Calculated properties

In experiments on S (Fddd), the volume is 25.76 Å³/atom (298 K, diffraction). With rev-vdW-DF2, we obtain for S [#107] a volume of 31.6 Å^3/atom.